Simulation summary

At the DFT-r2SCAN level, the (11-20) surface of Ta3N in R-3c shows a surface energy of 2.8 J/m².
According to r2SCAN+rVV10, Tl₂Pb₂ZrTe₅ in P4₁, tetragonal (temperature: 300) has a lattice thermal conductivity along c at 300 K by the Boltzmann equation in r2SCAN of 0.75 W/(m K).
According to Boltzmann equation in r2SCAN, TiSnO₄ in Cmm2, orthorhombic (temperature: 300) has a mean lattice thermal conductivity in r2SCAN at 300 K of 13.1 W/(m K), a lattice thermal conductivity in its worst direction at 300 K by the Boltzmann equation in r2SCAN of 8.95 W/(m K), a ratio of the best direction's lattice thermal conductivity to the worst's at 300 K by the Boltzmann equation in r2SCAN of 1.94, a mean width of the phonons, as a share of their frequency, at 300 K by the Boltzmann equation in r2SCAN of 3.20 % and a share of the lattice thermal conductivity that is tunnelling between modes at 300 K by the Boltzmann equation in r2SCAN of 4.00 %.
According to DFT-r2SCAN, the (101̄0) face of MgSi₁₂C₁₂ in P3m1, trigonal (remark: may be polar) has a surface energy of 3.3 J/m².
At the DFT-r2SCAN level, Na₂LiTaNb₂O₆ in R3m, rhombohedral shows a density of 6.68 g/cm³, an energy above competing phases of 38 meV/atom and a cohesive energy of 5.94 eV/atom.
According to DFT-r2SCAN, CoBe₅ in F4̄3m, cubic (remark: the magnetic order is undecided) has a magnetic moment of 0.0 μB per atom.
According to DFT-r2SCAN, the (031) face of ZnAlGeN₃ in C222, orthorhombic has a surface energy of 2.1 J/m².
At the DFT-r2SCAN level, Sc₆Fe₁₆Ga₇Sb in I4/mmm, tetragonal shows a bulk modulus of 109 GPa.
According to DFT-r2SCAN, the (112̄2) face of AlB2-type TiB₂ in P6/mmm, hexagonal has a work function of 4.3 eV. In experiments on TiB2 (P6/mmm), the work function is 4.08 eV (extrapolated to 0 K from linear high-temperature dependence).
According to DFT-r2SCAN, the (12-32) surface of Gd2Ir3Zn in R-3m has a work function of 3.6 eV.
At the DFT-r2SCAN level, Ba2BiCdO6 in I4/m shows a volume of 15 Å³ per atom.
At the DFT-r2SCAN level, B-Ta₂O₅ shows a lattice thermal conductivity along a at 300 K by the Boltzmann equation in r2SCAN of 7.04 W/(m K), a lattice thermal conductivity along b at 300 K by the Boltzmann equation in r2SCAN of 9.80 W/(m K), a lattice thermal conductivity along c at 300 K by the Boltzmann equation in r2SCAN of 10.93 W/(m K), a free path beyond which half of the heat is carried at 300 K by the Boltzmann equation in r2SCAN of 44.9 nm, a share of the heat-carrying phonons' scattering that is by four-phonon collisions at 300 K by the Boltzmann equation in r2SCAN of 5.0 % and a ratio of the lattice thermal conductivity to the linear expansion at 300 K in r2SCAN of 2.79 MW/m. In experiments on Ta2O5 (phase not stated), the thermal conductivity is 0.2 W/(m K) (thin film coating, photothermal displacement).
At the r2SCAN+rVV10 level, Ba₂Sb₃As in Pm, monoclinic shows a formation energy of -0.9 eV per atom.
At the HSEsol level, RbLiMg₇Te₆Se₂ in P3m1, trigonal shows an electronic permittivity of 3.62, a lowest optical vibration at Γ of 34 cm⁻¹ and a highest vibration at Γ, with the longitudinal shift of 371 cm⁻¹.
According to DFT-HSE06, Bi₂O₂ICl in Pmma, orthorhombic has a computed band gap of 2.8 eV. As measured, Bi2O2ICl (alloy, P4/nmm) has a band gap of 1.86 eV (optical absorption edge).
At the DFT-r2SCAN level, TmS in P6₃/mmc, hexagonal shows a volume of 20 Å³ per atom.
According to DFT-r2SCAN, BaNb₂O₆ in Cm, monoclinic (remark: without LO-TO splitting) has a highest zone-center phonon of 900 cm⁻¹.
According to r2SCAN+rVV10, Ba₃Sr₃Ag₄Te₁₄ in P3̄, trigonal has a density of 6.00 g/cm³, an energy above competing phases of 25 meV/atom and a cohesive energy of 3.56 eV/atom.
According to DFT-HSE06, ScHf2IrPt2SnBiSb in Imm2 has a computed band gap of 1.0 eV.
According to DFT-r2SCAN, BaLu₂O₄ in Pnma, orthorhombic has a shear modulus of 71 GPa and a Young's modulus of 181 GPa.
According to DFT-r2SCAN, the (01-15) surface of Hf2Ta2CN3 in R-3m has a work function of 3.4 eV.
At the DFT-HSE06 level, ZnBeSe₂ in I4̄2d, tetragonal shows a computed least direct gap of 3.60 eV, a density of 4.86 g/cm³ and an energy above competing phases of 13 meV/atom.
At the r2SCAN+U level, AcCuO₂ in R3̄m, rhombohedral shows a magnetic moment of 0.0 μB per atom.
At the DFT-r2SCAN level, LaAg₈Zn₄ in I4/mmm, tetragonal shows a shear modulus of 25 GPa and a Young's modulus of 70 GPa.